DFT results

- Mn3CuAu2Sn2 [Amm2], +1% uniaxial strain along [100]: vdW-DF-C09 density of states within about 0.2 eV of the Fermi energy 0.714 states/eV per atom, spin polarization near the Fermi level -26.35 %, largest single-site spin moment (m_max) 3.186 μB, strain energy 0.896 meV/atom, longitudinal stress in uniaxial tension (+) or compression (−) 1.102 GPa
- Si2Sn [C2/m, no. 12]: GFN1-xTB (tight binding) mean atomic volume 24 A^3/atom
- Ti3C2Ge [P63/mmc]: GGA-PBEsol mean atomic volume 12 A^3/atom
- tungsten dioxide (WO2) [P2_1/c, no. 14]: DFT-LDA density of states within about 0.4 eV of the Fermi energy 0.209 states/eV per atom
- CoCu [Pm-3m], on the lattice of CoPd: SCAN net spin moment 1.0 Bohr magnetons per atom
- zincblende magnesium oxide: GGA-PBE mean atomic volume 12 A^3/atom [expt.: MgO (Fm-3m): volume 9.34 Å³/atom (296 K, diffraction)]
- beta-quartz silica, +1% axial strain in the [0001] direction: GGA-PBEsol CBM effective mass 0.52 mₑ [expt.: SiO2 (amorphous): electron mass 0.5 m_e (film, tunnelling effective mass, thermally grown thin oxide, Fowler-Nordheim tunnelling)]
- kappa-alumina, -2% (001) biaxial strain: GGA-PBEsol CBM effective mass 0.38 mₑ
- Pt2Si3V [Pmc2_1, no. 26], -1.2% (001) biaxial strain: GGA-PBEsol theoretical bandgap 0.0 eV
- cubic cesium germanium bromide [Pm-3m, no. 221]: HSE06@PBE theoretical Eg (direct) 1.287 eV
- hexagonal indium nitride: GFN1-xTB (tight binding) mean atomic volume 17 A^3/atom [expt.: volume 15.39 Å³/atom (diffraction)]
- ScPb2NbO6 [Amm2], +2% biaxial strain in the (001) plane: MACE-MPA-0 (machine-learned potential) strain energy 8.053 meV/atom, half-trace of the in-plane stress tensor (compression negative) 4.308 GPa
- VTaNbC3 [P3m1]: MACE-MPA-0 (machine-learned potential) (remark: without LO-TO splitting) top zone-centre optical mode 638 cm^-1
- S4TiZr [Cmmm, no. 65]: GGA-PBEsol density 3.555 g/cc, average nearest-neighbor distance ⟨dNN⟩ 2.426 Å, cell parameter a 8.407 Å, lattice constant b 8.467 Å, cell length c 3.509 Å, ⟨d⟩ from the S site to its 3 NNs 2.467 Å
- LiAlO2 [I41/amd]: DFT-LDA hole conductivity effective mass (directional harmonic mean) 1.312 mₑ
- CSi7 [Amm2, no. 38], -0.5% axial strain in the [010] direction: AM05 density of states within about 0.2 eV of the Fermi energy 0.103 states/eV per atom